Calculated properties

evGW0@r2SCAN predicts that a sheet of InSiTe3 (space group P-31m) (1 layer) has a computed bandgap of 2.08 eV.
r2SCAN meta-GGA gives the monoclinic Cd4 Se1 Te4 Zn1(010) surface (space group Cm) (film thickness 4.5 Å) a computed bandgap of 2.43 eV.
HISS gives the tetragonal In1 Te4 Y5(100) surface (space group I4/m) (film thickness 9.6 Å) a computed bandgap of 0.00 eV.
HSE06 hybrid DFT predicts that the monoclinic Fe2 Hf3 Si4(010) surface (space group C2/m) (film thickness 7.8 Å) has a computed bandgap of 0.00 eV.
HSE06 hybrid DFT predicts that the monoclinic Bi1 O4 Y1(001) surface (space group P2/c) (film thickness 8.2 Å) has a computed bandgap of 2.86 eV.
rev-vdW-DF2 gives a (010) film of Nb3Pd (about 9 Å thick ({110} on the underlying cubic axes)) a computed bandgap of 0.00 eV.
N12 predicts that a (001) film of HfIn2 (about 13 Å thick, with Ga for the outermost In) has a computed bandgap of 0.00 eV.
HSE06 hybrid DFT predicts that the orthorhombic Au1 Cu3(110) surface (space group Pmmm) (film thickness 4.3 Å) has a computed bandgap of 0.00 eV. In the lab, bulk Au1 Cu3 (Fm-3m) shows a band gap of 0 eV (a metal, no gap).
PBE0@PBE predicts that the monoclinic ordered Ga0.75Al0.25N(010) surface (space group Cm) (film thickness 4.7 Å) has a computed bandgap of 3.39 eV. Measurements on Ga0.75Al0.25N (alloy, P63mc) find a band gap of 3.95 eV (film, 106 nm, 300 K, spectroscopic ellipsometry).
HSE06 hybrid DFT gives the orthorhombic F1 O7 Ta3(010) surface (space group Cmmm) (film thickness 5.3 Å) a computed bandgap of 3.94 eV.
HSEsol gives a film with its surfaces parallel to the (001) planes of In2 Ir1 Sr1 (thickness ≈ 8 Å, Al substituted for the outermost In) a computed bandgap of 0.00 eV.
DFT (PBEsol) predicts that monoclinic Ge4 Pt2 Ta1 Zr3 (space group Cm) has a computed bandgap of 0.00 eV.
optPBE-vdW gives tetragonal Ga1 Ir2 Ti1 (space group I4/mmm) a computed bandgap of 0.00 eV.
HSE06 hybrid DFT gives the orthorhombic potassium hydrogen sulfide(100) surface (space group Cmcm) (film thickness 9.3 Å) a computed bandgap of 4.19 eV.
PBEsol+D3 predicts that the (110) surface of BaZnP (space group C2/m) (11.7 Å film) has a computed bandgap of 0.19 eV.
HISS predicts that hexagonal Co1 Mo1 Ru2 (space group P-6m2) has a computed bandgap of 0.00 eV.
r2SCAN meta-GGA predicts that the tetragonal Ag1 Cu3(110) surface (space group P4/mmm) (film thickness 11.4 Å) has a computed bandgap of 0.00 eV.
HSE06+D3 gives monoclinic In1 S3 Y1 (space group Cm) a computed bandgap of 2.02 eV.
SCAN+rVV10 predicts that the hexagonal Au1 Sb1 Yb1(10-10) surface (space group P63mc) (film thickness 8.1 Å) (remark: doubtful: so small a gap may close between the k-points; 4f levels left out) has a computed bandgap of 0.06 eV.
HSE06 hybrid DFT predicts that HfO2 (space group P4/nbm) has a computed bandgap of 5.84 eV. When HfO2 (phase not stated) is measured, the band gap is 5.6 eV (approximate, gate dielectric).
HSE06 hybrid DFT predicts that tetragonal Al1 Co3 Ga2 (space group P4/mmm) has a computed bandgap of 0.00 eV.
HSE06+D3(BJ) gives monoclinic Ga2 In2 S1 Se3 (space group Pm) a computed bandgap of 1.45 eV.
N12-SX gives the monoclinic Al3 As2 In1 P2(010) surface (space group Cm) (film thickness 10.0 Å) a computed bandgap of 1.59 eV.
HSE06 hybrid DFT predicts that the tetragonal Pd1 V1(110) surface (space group P4/mmm) (film thickness 5.6 Å) has a computed bandgap of 0.00 eV.